Simulation summary

- AlNbO4 in Cmmm, (010) surface, 6.5 Å film: LDA average distance from each atom to its closest neighbor 1.868 Å, vertical distance between the film's topmost and bottommost nuclei 6.009 Å, closest atom–atom distance 1.797 Å
- MgZn3Si4N8 in P1, triclinic: PBE+D3(BJ) atomic volume 10.5 Å3/atom
- Pb3SSeTe in P3m1, (11-20) surface, 6.4 Å film: GGA-PBEsol ionization potential 4.34 eV
- FeSe (iron selenide), (10-10) film, approximately 10 Å thick, with Te on the outermost Se sites: GGA-PBEsol magnetic moment 0.93 μB/atom
- PbF4 (lead tetrafluoride) in I4/mmm, tetragonal: HSE06@PBE theoretical largest gap near EF 3.783 eV, theoretical occupied-unoccupied gap 3.783 eV
- WMoS2Te2 in Cm, monoclinic: LDA theoretical direct band gap 1.204 eV
- ZrTi2NbB8 (zirconium titanium niobium boride) in Cmmm, orthorhombic: GGA-PBEsol formation energy per atom -1.02 eV/atom
- InGaSeTe in P-6m2, hexagonal, point defect Si_{Ga}, biaxially strained by -0.5% in the ordered crystal's own (0001) plane, 1 out of 8: PBE+D3(BJ) (remark: doubtful) cell spin magnetic moment 0.222 μ_B, largest local spin magnetic moment μ_spin 0.022 μ_B
- Mg2SeS in Cm, monoclinic: PET-MAD-S 1.6 (machine-learned potential) bulk elastic modulus 52 GPa
- Ga4AlPAs4 in I-4m2, tetragonal: MACE-MPA-0 (machine-learned potential) formation energy per atom -0.39 eV/atom
- VGaSb (vanadium gallium antimonide) in P3_112, trigonal, (0001) surface plane, 9.3 Å slab: GGA-PBEsol DOS within ~0.2 eV of EF 0.816 states/eV per atom, spin polarization ratio near the Fermi energy 2.34 %, largest local spin magnetic moment μ_spin 1.775 μ_B
- CoPtSi2 (cobalt platinum silicide) in Pmc2_1, orthorhombic: PET-OMat-S (machine-learned potential) lowest ω_opt(Γ) (< 0 if imaginary) 81.15 cm⁻¹
- Sc2MgO4 (scandium magnesium oxide) in Fd-3m, cubic: GGA-PBEsol highest Γ-point phonon frequency of the simulation cell 617.7 cm⁻¹
- Zr5CN4 in I4/mmm, tetragonal: SevenNet-l3i5 (machine-learned potential) bulk elastic modulus 242 GPa
- Ge4SeS3, sheet: HSE electron affinity χ 3.05 eV
- InGa3O6 (indium gallium oxide) in R3, rhombohedral, point defect Al_{Ga} (site 3 of 3), 1/12 substitution: GGA-PBEsol lattice constant a 5.125 Å, unit-cell edge length c 13.65 Å, average nearest-neighbor distance at the 6-coordinate dopant site 1.959 Å, change in cell volume per atom -0.786 %
- fluorite-type CoSi2 in Fm-3m: GGA-PBEsol atomic volume 12.5 Å3/atom; vs expt.: volume 12.87 Å³/atom (diffraction)
- Cd5ZnS5Se in P2, As substituting for S (site 2 of 3), 1 in 10: PBE+D3(BJ) (remark: doubtful: it includes the strain energy of another functional's geometry) substitution energy 2.32 eV
- AuCu3-type YSn3 in Pm-3m: GGA-PBEsol DOS within ~0.4 eV of EF 0.489 states/eV per atom
- 4Hb-tantalum diselenide, sheet, 4L: PBE+D3(BJ) cleavage energy Ecl 0.62 J m-2
- ZrTiCu2 intermetallic in Cm, monoclinic, point defect Ag_{Cu} (site 1 of 3), 1/12 substitution: r²SCAN DOS within ~0.4 eV of EF 0.968 states/eV per atom
- natisite-type Li2TiGeO5: LDA+U theoretical largest gap near EF 3.828 eV, theoretical occupied-unoccupied gap 3.828 eV
- GeSb2Te4 (GST124) in R3m, rhombohedral, sheet, 1 layer thick: HSE (remark: doubtful) ionization potential 4.79 eV
- MgZnTe2 (magnesium zinc telluride) in R3m, rhombohedral, (11-20) surface plane, 4.4 Å slab: HSE06@PBE ionization potential 6.15 eV